Computed values

WC gives a Nb-for-vanadium substitution in MnMoVW (F4̄3m, no. 216) (1 in 8) (remark: doubtful: it includes the strain energy of another functional's geometry) a ΔE_sub of 0.3 eV.
DFT-r2SCAN gives neutral antisite Zn on the Cd sublattice (6-fold site) in Cd₃O₈Sn₂Zn (Imm2, no. 44) (28-atom cell) an avg. 1NN radial relaxation around the defect (+ outward, − inward) of -0.125 Å and a largest atomic shift in the host crystal of 0.155 Å.
DFT-PBEsol predicts that a Sn-for-Y substitution in yttrium disilicide (P6/mmm, no. 191) (1 in 8) has a ΔE_sub of 3.5 eV.
r2SCAN+SOC gives Al₄IrPt₃Sr₂ (P4̄m2, no. 115) an electronic density of states near the Fermi level (within about 0.4 eV) of 0.417 states/eV per atom.
PET-OMat-S (machine-learned potential) gives B₂Ni₅Zr (100) (Immm, no. 71) (6.7 Å film) a surface energy of 2.3 J/m2.
rVV10 predicts that an isolated sheet of titanium monotelluride (P4/nmm, no. 129) (1 layer) has a workfunction of 3.9 eV.
DFT (LDA) gives a Sn-for-Ge substitution in β-molybdenum digermanide (1 in 18) an electronic density of states near the Fermi level (within about 0.4 eV) of 0.272 states/eV per atom.
vdW-DF3-opt2 gives the (100) surface of Hf2PdCu2 (P4/mbm) (13.6 Å film) a workfunction of 4.0 eV.
r2SCAN+D3(BJ) predicts that an Au-for-Sc substitution in wolframite-type scandium niobate (1 in 4) has a ΔE_sub of 11.4 eV.
HISS predicts that an Ir-for-Sn substitution in delta-AuSn (P6₃/mmc, no. 194) (1 in 16) has an electronic density of states near the Fermi level (within about 0.4 eV) of 0.322 states/eV per atom.
DFT-r2SCAN gives BaSr5S2Te2Se2 (Pm) a heat of formation of -2.2 eV atom⁻¹.
r2SCAN+SOC predicts that a Zr-for-Ti substitution (next to 8 Ti and 4 Zn) in AuTi₄Zn (P4/mmm, no. 123) (1 in 16) has a ΔE_sub of 0.1 eV.
DFT-HSE06 predicts that scandium monosulfide (101̄0) (P6₃/mmc, no. 194) (6.1 Å film) has an electronic density of states near the Fermi level (within about 0.2 eV) of 0.402 states/eV per atom.
PET-MAD-S 1.6 (machine-learned potential) gives a Ga-for-Al substitution in Al₂Au₄CaSc (R3̄m, no. 166) (1 in 8) a ΔE_sub of 0.2 eV.
DFT-PBEsol gives AuCu₂La₄Ru (Pmm2, no. 25) a longitudinal wave speed cL in a polycrystal of 3.219 km/s, an aggregate shear-wave velocity VS of 1.430 km/s and a θD from elastic constants of 165.7 K.
PBEsol+DMFT gives a Cl-for-N substitution in tetracobalt nitride (Pm3̄m, no. 221) (1 in 8) a largest local d moment surviving at long times in the paramagnet of 1.629 μB and a maximum instantaneous local moment of a d shell of 1.896 μB.
BLYP predicts that AlCu₂Te₄Zn (Fmm2, no. 42) has an electronic density of states near the Fermi level (within about 0.4 eV) of 0.451 states/eV per atom.
DFT-PBEsol predicts that a P-for-N substitution (next to 1 Hf and 5 Ti) in HfN₄Ti₅Zr₂ (Pmm2, no. 25) (1 in 12) has an electronic density of states near the Fermi level (within about 0.4 eV) of 0.527 states/eV per atom.
Experiment gives OSnSr3 (Pm-3m) a = 5.139 Å (cubic antiperovskite, single crystal, literature diffraction value). DFT-r2SCAN predicts that antiperovskite OSnSr₃ has an a-axis length of 5.146 Å.
r2SCAN+D3(BJ) gives Sc substituting for La in La2ZnTiO6 (P21/c) (1 in 8) (remark: doubtful: the cell isn't fully relaxed) a ΔE_sub of 1.2 eV.
WC gives AuCMn₂ (112̄0) (R3̄m, no. 166) (8.6 Å film) a total magnetic moment per atom of 1.3 Bohr magnetons per atom.
r2SCAN+rVV10 gives neutral antisite Cu on the Ir sublattice in Ba₂CuIr (R3m, no. 160) (28-atom cell) an electronic density of states near the Fermi level (within about 0.4 eV) of 0.641 states/eV per atom.
MACE-MPA-0 (machine-learned potential) predicts that Ge₃Mo₄SiZr₄ (Pm, no. 6) has a G_VRH of 94.25 GPa, an E_Hill of 240.0 GPa, a Γ-point frequency of the computational cell's topmost phonon branch of 355.3 cm⁻¹, a mixing enthalpy with respect to Pnma ZrMoSi and Pnma ZrMoGe of -0.507 meV per atom, a Voigt-Reuss-Hill Poisson ratio ν_VRH of 0.273 and a longitudinal wave speed cL in a polycrystal of 6.186 km/s.
vdW-DF gives the (11-20) surface of Co4NiCu (P3m1) (3.7 Å film) an electronic density of states near the Fermi level (within about 0.2 eV) of 1.265 states/eV per atom, a spin polarization near EF of -72.93 % and a maximum site-projected spin moment of 1.932 μB.
DFT-r2SCAN predicts that SrMg2Zn9 (C2/m) has an electronic density of states near the Fermi level (within about 0.4 eV) of 0.278 states/eV per atom.
r2SCAN+SOC predicts that a Sn-for-Bi substitution in BiGaNi₅ (P4/mmm, no. 123) (1 in 4) has an electronic density of states near the Fermi level (within about 0.4 eV) of 0.719 states/eV per atom.
DFT-PBEsol gives NbNi₄ (100) (Imma, no. 74) (7.6 Å film) a computed energy band gap of 0.0 eV.
DFT-PBEsol predicts that a Cl-for-O substitution (4-fold site) in BaBiCaCuO₅ (P4mm, no. 99) (1 in 20) (remark: doubtful) has a total magnetization of the cell of 0.000 μB.
DFT-PBEsol predicts that the neutral Pd vacancy (next to 2 Fe and 10 Pd) in FePd₇ (I4/mmm, no. 139) (32-atom cell) has an electronic density of states near the Fermi level (within about 0.4 eV) of 1.125 states/eV per atom, a spin polarization near EF of -15.78 %, a total magnetization of the cell of 20.56 μB and a maximum site-projected spin moment of 3.355 μB.
HSE06+D3(BJ) predicts that an isolated sheet of sodium hexachlorozirconate (R3̄, no. 148) (2 layers) has a computed energy band gap of 5.1 eV.
EAM (force field) gives AgAl₈ (I4/mmm, no. 139) a lowest ω_opt(Γ) (< 0 if imaginary) of 106.7 cm⁻¹.
optB86b-vdW gives a Sn-for-Pd substitution in CsCl-type InPd (1 in 16) (remark: doubtful: it includes the strain energy of another functional's geometry) a ΔE_sub of 2.2 eV.